First-principles data

According to MACE-MPA-0 (machine-learned potential), Hf2CoPtSi4 (Pm) (+4.5% biaxial strain in the (001) plane) (remark: doubtful: it relaxed to a cell whose proportions differ from the given one's by over 8%) has an atomic volume of 16.4 Å³ per atom.
At the PBE+U level, Zn₅Ni₃O₈ (P3m1) shows an atomic volume of 12.3 Å³ per atom.
At the SevenNet-l3i5 (machine-learned potential) level, Pb6HgZnTe8 (P2/m) shows an atomic volume of 34.5 Å³ per atom.
According to PET-OMat-S (machine-learned potential), iron (Fm-3m) has an atomic volume of 10.3 Å³ per atom. In the lab, it shows a volume of 11.58 Å³/atom (diffraction).
According to GGA-PBE, Rb₂FCl (Pma2) (-1.5% uniaxial strain along [100]) has an atomic volume of 32.8 Å³ per atom.
According to DFT-LDA, GaKGeO₄ (P6₃) has an atomic volume of 15.0 Å³ per atom.
According to PET-OMat-S (machine-learned potential), Zn₂CdMg₃S₆ (P3m1) has an atomic volume of 22.6 Å³ per atom.
At the GGA-PBE level, HgRbF₃ (Pm-3m) (+2% biaxial strain in the (001) plane) shows an atomic volume of 20.3 Å³ per atom. Experiment gives unstrained HgRbF3 (Pm-3m) a volume of 17.86 Å³/atom (diffraction).